formula, symmetry, system, theory, cell volume per atom [Å³/atom], lab value
Hf1 Zn2 Zr3, "P4mm, #99", -, r2SCAN meta-GGA, 20.2, -
Al2 Pd1 V1, "P4/mmm, #123", -, DFT-LDA, 13.7, -
MgLaCo2P2, P-3m1, -, PET-OMat-S (machine-learned potential), 15.8, -
Cd1 Na1 O2 Tl1, "C2/m, #12", -, B3LYP, 19.4, -
La2Ge2Te, R-3m, -, PET-OMAD-S (machine-learned potential), 27.3, -
lonsdaleite germanium, -, -, SevenNet-0 (machine-learned potential), 23.8, Ge (Fd-3m): volume = 22.63 Å³/atom (diffraction)
Bi1 O6 Pb1 Pt1, "P312, #149", "biaxial ε_∥ = +1.2%, (0001) plane", r2SCAN meta-GGA, 14.0, -
As1 O2 Y2, "I4/mmm, #139", -, DFT-LDA, 17.1, -
L10 AuCu, "P4/mmm, #123", uniaxially strained by -2% along [100], rMS-RPBEl, 14.3, unstrained AuCu (P4/mmm): volume = 14.39 Å³/atom (diffraction)
Cl2 Hg1 O2 Pb1 Sn1, "Cm, #8", -, DFT (PBEsol), 21.2, -
wurtzite boron arsenide, "P63mc, #186", uniaxially strained by -3% along [0001], DFT (PBEsol), 13.3, unstrained BAs (F-43m): volume = 13.63 Å³/atom (diffraction)
TiIrRhGa, I-4m2, -, AM05, 13.9, -
Co1 Mn1 Ni4, "Pmm2, #25", -, MACE-MPA-0 (machine-learned potential), 11.3, -
Cs2TaSBr5, I4mm, -, r2SCAN+rVV10, 33.2, -
Cl2 Hg1 Sb2 Se2, "C2/m, #12", "biaxial ε_∥ = +1.6%, (001) plane", PET-OMAD-S+D3(BJ) (machine-learned potential), 25.6, -
YO, P63/mmc, -, DFT (PBEsol), 13.7, -
Ag1 Li1 S1, "F-43m, #216", -, rSCAN, 17.9, -
Ga1 P1 S1 Se3, "P1, #1", -, r2SCAN meta-GGA, 25.7, -
Rh5 Ti1, "Cmmm, #65", pressurized to 5 GPa, DFT (PBEsol), 13.4, -
Ga2Se3 (gallium(III) selenide), "I41md, #109", -, HISS, 28.0, Ga2Se3 (Cc): volume = 24.56 Å³/atom (diffraction)
Pt1 Ru2 Ta1, "C2/m, #12", -, MACE-MPA-0 (machine-learned potential), 15.2, -
Al3B2As5, Imm2, -1.5% biaxial strain in the (100) plane, r2SCAN meta-GGA, 18.5, -
hcp Ru, P63/mmc, +1.5% uniaxial strain along [11-20], r2SCAN meta-GGA, 13.6, unstrained Ru (P63/mmc): volume = 13.55 Å³/atom (diffraction)
Rh1 Ru1, "Pmma, #51", -, optB88-vdW, 13.9, -